Calculated properties

trigonal Mo₂IrO₆ (P3̄m1), at 5 GPa
functional: DFT-PBEsol
remark: not the ground state
volume: 9.6 Å³/atom

BaRu2Ga5 (Immm), +1% biaxial strain in the (001) plane
functional: MACE-MPA-0 (machine-learned potential)
volume: 21.0 Å³/atom

PbCdSn4S6 (P2/m), at 4 GPa
functional: DFT-PBEsol
volume: 22.1 Å³/atom

orthorhombic Ru₄NiCu₃Al₈ (Amm2)
functional: optPBE-vdW
volume: 13.4 Å³/atom

rhombohedral indium oxide
functional: DFT-PBEsol
volume: 12.8 Å³/atom
experiment: volume 12.61 Å³/atom (diffraction)

tetragonal LaRhP (I4₁md)
functional: vdW-DF3-opt2
volume: 20.4 Å³/atom

Cu2InBi (Pmm2)
functional: DFT-r2SCAN
volume: 20.1 Å³/atom

trigonal Lu₃Cu₃SeS₅ (P31m)
functional: DFT-HSE06
volume: 20.4 Å³/atom

cubic xenon difluoride (Fm3̄m)
functional: rVV10
volume: 20.4 Å³/atom

trigonal RbInBiH (P3m1)
functional: SG4
volume: 30.3 Å³/atom

tetragonal Nb₈Re (I4/mmm), at 12 GPa
functional: PET-OMat-S (machine-learned potential)
volume: 16.9 Å³/atom

CClF3 (Cmc21), at 1.5 GPa
functional: HSE06+D3
remark: doubtful: two programs disagree under rVV10
volume: 14.6 Å³/atom

orthorhombic Ag₂AuCu₅ (Amm2), at 15 GPa
functional: DFT-r2SCAN
volume: 12.6 Å³/atom

rhombohedral Ba₂LiO₂F (R3̄m)
functional: DFT-PBEsol
volume: 21.0 Å³/atom

monoclinic SnPtS₂Se₂ (Pm)
functional: MACE-MPA-0+D3(BJ) (machine-learned potential)
remark: doubtful: it relaxed to a cell whose proportions differ from the given one's by over 8%
volume: 22.3 Å³/atom

orthorhombic Cs₃AuGe₄ (Pmmn), -1% [010] uniaxial strain
functional: DFT-PBEsol
volume: 35.1 Å³/atom
experiment: unstrained Cs3AuGe4 (Pmmn): volume 35.69 Å³/atom (diffraction)

hexagonal Sc₆RuTe₂ (P6̄2m), -1.5% [11̄00] uniaxial strain
functional: MACE-MPA-0 (machine-learned potential)
volume: 22.3 Å³/atom

triclinic C₄H₂₀B₄Cl₂N₂O₆ (P1̄), at 2 GPa
functional: r²SCAN+D3(BJ)
volume: 8.2 Å³/atom

1T-PdSe2 (P-3m1), +2% uniaxial strain along [1-100]
functional: DFT-r2SCAN
volume: 20.6 Å³/atom
experiment: unstrained PdSe2 (Pbca): volume 21.20 Å³/atom (diffraction)

cubic Cs₂BiF₆ (Fm3̄m)
functional: DFT-r2SCAN
volume: 22.2 Å³/atom

trigonal In₃BN₂P₂ (P3m1)
functional: TM
volume: 16.8 Å³/atom

Pb4SSe2Te (Imma), Imma order with 46% unlike pairs
functional: DFT-r2SCAN
volume: 30.1 Å³/atom

monoclinic C₅H₈Te₃ (C2/c)
functional: r²SCAN+rVV10
volume: 15.0 Å³/atom

CoCr2SnO6 (R3)
functional: DFT-PBEsol
volume: 10.3 Å³/atom

tetragonal gallium(III) sulfide (I4₁md)
functional: DFT-PBEsol
volume: 24.3 Å³/atom
experiment: Ga2S3 (Cc): volume 21.34 Å³/atom (294 K, diffraction)

tetragonal Gd₂Sc₂O (P4/mmm), at 8 GPa
functional: DFT-r2SCAN
volume: 20.0 Å³/atom

WC-type molybdenum monocarbide
functional: DFT-PBEsol
volume: 10.2 Å³/atom

monoclinic Nb₂CoAl₄ (Cm), FM state
functional: DFT-r2SCAN
volume: 15.4 Å³/atom

V2B (I4/mcm), at 20 GPa
functional: DFT-PBEsol
volume: 9.6 Å³/atom

cubic La₃Li₃Bi₄ (I4̄3d)
functional: MACE-MPA-0 (machine-learned potential)
volume: 27.0 Å³/atom

hexagonal BaCaNH (P6₃mc)
functional: r²SCAN+D3(BJ)
volume: 19.2 Å³/atom

rhombohedral Na₂Sb₂SeS₃ (R3̄m)
functional: DFT-HSE06
volume: 23.5 Å³/atom